Crystal; Space group; Theory; Remark; Result; experiment
La₂CrO₆; C2/c; DFT-HSE06; -; "theoretical least direct gap 3.56 eV; density 5.52 g/cm³; energy above competing phases -28 meV/atom"; band gap = 2.39 eV (powder, diffuse reflectance absorption edge)
BaSn₂O₅; Pnma; DFT-HSE06; -; "theoretical least direct gap 3.53 eV; theoretical band gap with spin-orbit coupling 3.44 eV; density 6.32 g/cm³; energy above competing phases 63 meV/atom"; -
AgAlSeS; Cc; DFT-HSE06; -; "theoretical least direct gap 2.68 eV; theoretical band gap with spin-orbit coupling 2.66 eV; density 4.43 g/cm³; energy above competing phases 4 meV/atom"; -
Na₅YO₄; Pmmn; DFT-HSE06; -; theoretical least direct gap 3.96 eV; -
Ba₃Ta₂O₈; R3̄m; DFT-HSE06; -; "theoretical least direct gap 6.11 eV; theoretical band gap with spin-orbit coupling 6.06 eV"; -
SnGeO4; P21/c; DFT-HSE06; -; theoretical least direct gap 3.05 eV; -
La₁₀Bi₈O₂₇; P1; DFT-HSE06; -; "theoretical least direct gap 2.22 eV; theoretical band gap with spin-orbit coupling 2.10 eV"; -
Tb2SeF4; R-3m; DFT-HSE06; 4f levels left out; "theoretical least direct gap 4.33 eV; theoretical band gap with spin-orbit coupling 4.14 eV"; -
Ba₃V₄O₁₃; C2/c; DFT-HSE06; -; theoretical least direct gap 4.62 eV; -
InGeSe; R3̄m; DFT-HSE06; -; "theoretical least direct gap 0.75 eV; theoretical band gap with spin-orbit coupling 0.72 eV"; -
SrNb₂O₄; Pbcm; DFT-HSE06; -; "theoretical least direct gap 2.20 eV; theoretical band gap with spin-orbit coupling 1.86 eV; density 6.05 g/cm³; energy above competing phases -49 meV/atom"; -
BaZnOSe; P6₃mc; DFT-HSE06; -; theoretical least direct gap 3.07 eV; -
BaAs₂S₄; P2₁/c; DFT-HSE06; -; "theoretical least direct gap 2.27 eV; theoretical band gap with spin-orbit coupling 2.16 eV"; -
PtGeTe; P2₁3; DFT-HSE06; -; "theoretical least direct gap 0.89 eV; theoretical band gap with spin-orbit coupling 0.54 eV"; -
Tl₅Re₆Se₈Cl₇; R3c; DFT-HSE06; -; theoretical least direct gap 2.92 eV; -
BaMnGaF₇; C2/c; r2SCAN+U; -; "theoretical least direct gap 4.19 eV; theoretical band gap with spin-orbit coupling 4.12 eV"; -